DFT results

With revPBE+D3, we obtain for cubic iron disulphide a longitudinal speed of sound of 8.49 km/s, a transverse speed of sound of 5.40 km/s and a Debye temperature of 755 K. Experimentally, it has a longitudinal speed of sound of 8.1 km/s (pyrite), a transverse speed of sound of 5.05 km/s (pyrite, mean value for mineral) and a Debye temperature of 630 K (representative value).

With PBE+D3, we obtain for Ba2NiWO6 in Fm-3m a longitudinal speed of sound of 5.44 km/s, a transverse speed of sound of 3.01 km/s and a Debye temperature of 421 K.

Calculations on hexagonal close-packed technetium with r²SCAN+D4 yield a longitudinal speed of sound of 6.61 km/s, a transverse speed of sound of 3.42 km/s and a Debye temperature of 470 K. Experiment gives it a longitudinal speed of sound of 6.22 km/s (hcp, polycrystal, 298 K), a transverse speed of sound of 3270 m/s (hcp, polycrystal, 298 K) and a Debye temperature of 411 K (A3).

With RPBE, we obtain for c-boron monophosphide a longitudinal speed of sound of 11.2 km/s, a transverse speed of sound of 7.39 km/s and a Debye temperature of 1051 K. Experiment gives it a Debye temperature of 985 K.

Calculations on PrNi5 in P6/mmm with revPBE yield a longitudinal speed of sound of 5.05 km/s, a transverse speed of sound of 2.70 km/s and a Debye temperature of 366 K. In the lab, it shows a Debye temperature of 334 K (calorimetric).

With vdW-DF-cx, we obtain for RbOs2O6 in Fd-3m a longitudinal speed of sound of 5.91 km/s, a transverse speed of sound of 3.45 km/s and a Debye temperature of 466 K. When it is measured, the Debye temperature is 230 K (beta-pyrochlore, powder, 1 K, calorimetric, specific heat).

Calculations on galena (lead sulphide) with rVV10 yield a longitudinal speed of sound of 3.65 km/s, a transverse speed of sound of 2.05 km/s and a Debye temperature of 218 K. When it is measured, the longitudinal speed of sound is 3460 m/s (NaCl type), the transverse speed of sound is 1910 m/s (NaCl type) and the Debye temperature is 227 K (200 K, calorimetric).

With vdW-DF3-opt2, we obtain for chalcopyrite copper gallium selenide a longitudinal speed of sound of 4.32 km/s, a transverse speed of sound of 2.26 km/s and a Debye temperature of 266 K. When it is measured, the Debye temperature is 262 K (calorimetric, specific heat).

Calculations on iron trigallide (FeGa3) in P42/mnm with optB88-vdW yield a longitudinal speed of sound of 5.21 km/s, a transverse speed of sound of 3.05 km/s and a Debye temperature of 397 K. Experimentally, FeGa3 (P42/mnm) has a Debye temperature of 382 K (single crystal, calorimetric, T^3 term of heat capacity below 3 K).

Calculations on geversite (platinum diantimonide) with OFR2 yield a longitudinal speed of sound of 4.44 km/s, a transverse speed of sound of 2.53 km/s and a Debye temperature of 294 K. Experiment gives it a Debye temperature of 325 K (single crystal, 300 K, calorimetric, approximate, n-type, n = 2.26e18 cm-3 at 77 K, heat capacity).

With LAK, we obtain for alpha-aluminium oxide in R-3c a longitudinal speed of sound of 11.1 km/s, a transverse speed of sound of 6.55 km/s and a Debye temperature of 1054 K. When Al2O3 (R-3c) is measured, the longitudinal speed of sound is 10.7 km/s (ceramic, hot-pressed, density 3.92 g/cm3, ultrasonic velocity), the transverse speed of sound is 6.373 km/s (polycrystal, 298 K, ultrasonic interferometry) and the Debye temperature is 1034 K (corundum).

Calculations on α-NbO2 in I41/a with revPBE yield a longitudinal speed of sound of 7.27 km/s, a transverse speed of sound of 3.72 km/s and a Debye temperature of 538 K. As measured, NbO2 (I41/a) has a longitudinal speed of sound of 7.877 km/s (tetragonal, 298 K, Hill average from single-crystal constants, ultrasonic pulse), a transverse speed of sound of 4.041 km/s (tetragonal, 296 K, Hill average from single-crystal constants, ultrasonic pulse) and a Debye temperature of 596 K (low-temperature phase (distorted rutile), from elastic constants).

With BLYP, we obtain for rhombohedral nickel subsulphide a longitudinal speed of sound of 5.43 km/s, a transverse speed of sound of 2.89 km/s and a Debye temperature of 394 K.

With optB88-vdW, we obtain for A15 triniobium germanide in Pm-3n a longitudinal speed of sound of 5.43 km/s, a transverse speed of sound of 2.56 km/s and a Debye temperature of 332 K. Experimentally, Nb3Ge (Pm-3n) has a longitudinal speed of sound of 5.78 km/s (300 K), a transverse speed of sound of 2.9 km/s (300 K) and a Debye temperature of 302 K.

With BEEF-vdW, we obtain for CsSCN in Pnma a longitudinal speed of sound of 2.41 km/s, a transverse speed of sound of 1.19 km/s and a Debye temperature of 125 K. In experiments on it, the Debye temperature is 132 K (from elastic constants, from room-temperature ultrasonic elastic constants).

With revPBE, we obtain for CuV2S4 in Fd-3m a longitudinal speed of sound of 5.70 km/s, a transverse speed of sound of 2.86 km/s and a Debye temperature of 368 K.